Calculated properties

| Compound | Symmetry | Method | Bulk elastic modulus [GPa] | measured |
|---|---|---|---|---|
| barium hafnium oxide (Ba5Hf4O13) | I4/mmm, tetragonal | MACE-MPA-0 (machine-learned potential) | 140 | - |
| Ga5Al3N4P4 | R3m | SevenNet-0 (machine-learned potential) | 101 | - |
| TiPd7 intermetallic | P-6m2, hexagonal | r2SCAN meta-GGA | 189 | - |
| Ag | - | HSE06 hybrid DFT | 88 | bulk modulus = 101 GPa |